Simulation summary

We ran DFT (PBE) on Sn3GeSi2N8 [Pm] (-0.75% uniaxial strain along [010]) (remark: doubtful) and found that its hole mass (harmonic mean over directions) is 1.537 m_e. We ran DFT (PBE) on InSrRbP2 [P-4m2] and found that its mean electron mass is 0.21 electron masses. We ran DFT (PBEsol) on YLaO3 [P3m1] (+1.5% [0001] uniaxial strain) and found that its mean electron mass is 0.99 electron masses. We ran DFT (PBE) on a freestanding sheet of MoWTe4 (+1% uniaxial strain along the shortest lattice vector) (remark: doubtful: it includes the strain energy of another functional's geometry) and found that its energy relative to the unstrained cell is -2.270 meV/atom. When Sr2CuWO6 [Fm-3m] is calculated with RPBE, the calculated band gap is 0.00 eV. We ran r2SCAN meta-GGA on PbSi4CGe4 [Imm2] ((001) plane strained biaxially by +1%) and found that its volume is 20.8 Å³ per atom. When Ge3Sn [P-3m1] ((0001) plane strained biaxially by -0.8%) is calculated with SevenNet-l3i5 (machine-learned potential), the energy relative to the unstrained cell is 0.906 meV/atom and the mean in-plane stress, positive in tension is -0.656 GPa. We ran DFT (PBEsol) on a freestanding sheet of BiI3 and found that its mean electron mass is 0.51 electron masses. We ran DFT-LDA on hcp Mg and found that its volume is 21.6 Å³ per atom. As measured, it has a volume of 23.24 Å³/atom (diffraction). When AlLaO3 [I4/mcm] ((001) plane strained biaxially by +2%) is calculated with DFT (PBE), the strain normal to the (001) plane is -1.457 %. We ran PET-MAD-S 1.6 (machine-learned potential) on MgZn2O3 [P3m1] (at 12 GPa) and found that its volume is 11.0 Å³ per atom. When NiMn2O3 [P-3m1] (ε = -2.4% along [0001], all other strain components zero) is calculated with DFT (PBEsol) (remark: doubtful), the energy relative to the unstrained cell is 9.192 meV/atom.